First-principles data

compound, symmetry, system, functional, remark, result, experiment
SrPdZnGa, R3m, -, r²SCAN+rVV10, -, density of states within about 0.2 eV of the Fermi energy 0.456 states/eV per atom; Fermi velocity averaged over the Fermi surface 5.349 10⁵ m/s, -
ScIn3O6, P-6m2, -, SevenNet-l3i5 (machine-learned potential), -, minimum optical phonon frequency ω_min at the Γ point (imaginary modes negative) 65.45 cm^-1, -
TaTiN2, Pmma, in the TaMoN2 lattice, r2SCAN, -, EPC constant λ 0.610; electronic MFP λ_e (T = 300 K) 3.630 nm, -
Si3GeN4, Pm, -, PET-OMat-S (machine-learned potential), -, "shear modulus (VRH average) 84.24 GPa; polycrystalline Young's modulus (Hill) 204.0 GPa; highest zone-center phonon frequency of the computed cell 946.2 cm^-1; energy of mixing ΔE_mix (reference states: SiN and GeN, both in space group Pnnm) 7.816 meV per atom; Poisson's ratio ν_H in the Hill approximation 0.211; v_L (polycrystal) 8.306 km/s", -
K3Sc3Se2STe3, Cm, -, PBEsol, -, cell volume per atom 27.6 Å³/atom, -
NiAu3, P4/mmm, -, vdW-DF-C09, doubtful, Fermi velocity averaged over the Fermi surface 4.821 10⁵ m/s, -
magnesite (MgCO3), -, "-4.5% uniaxial deformation along [1-100], cell otherwise fixed", optB88-vdW, -, calculated E_g (direct) 5.584 eV, -
K3ClBr2, P-3m1, P = 1.5 GPa, HSE06+BSE, -, refractive index at λ = 589 nm from the Bethe–Salpeter equation 1.791, -
Na3AuSe2, R-3c, -, WC, -, bulk modulus K 26 GPa, -
BeZn3Te4, I-42m, "biaxial ε_∥ = -2%, (001) plane", PBEsol, without LO-TO splitting, highest-frequency Γ mode without LO–TO splitting 461 cm^-1, -
K2NaSbS2Se2, Fmm2, -, WC, -, hole effective mass (harmonic mean over directions) 1.136 m_e, -
HfFeS2, P-31m, -, HSE06, not the ground state, density of states within about 0.4 eV of the Fermi energy 0.280 states/eV per atom; near-E_F spin polarization -44.48 %; largest single-site spin moment (m_max) 2.971 μ_B, -
InSb-I, -, -, PBEsol, without LO-TO splitting, highest-frequency Γ mode without LO–TO splitting 173 cm^-1, "highest zone-centre phonon 180 cm⁻¹ (zinc blende, Raman spectroscopy)"
Sr3STe2, I4/mmm, -, PBEsol on HSE06 bands+SOC, -, "directionally averaged electron mobility at 300 K 50.56 cm²/Vs; electron mobility (⊥ c, 300 K) 58.16 cm²/Vs; electron mobility (∥ c, 300 K) 35.35 cm²/Vs; direction-averaged hole drift mobility at 300 K 46.55 cm²/Vs; hole mobility within the (001) plane at 300 K 58.87 cm²/Vs; μ_h,c (300 K) 21.91 cm²/Vs", -
Ti2Ag, I4/mmm, -, PBEsol+DMFT, -, largest long-lived d-shell local moment in the paramagnetic state 0.124 μ_B; highest instantaneous on-site magnetic moment of the d electrons 1.679 μ_B; quasiparticle mass enhancement 1/Z 1.177, -
CaSr3S4, Cmmm, -, PBEsol, without LO-TO splitting, highest-frequency Γ mode without LO–TO splitting 259 cm^-1, -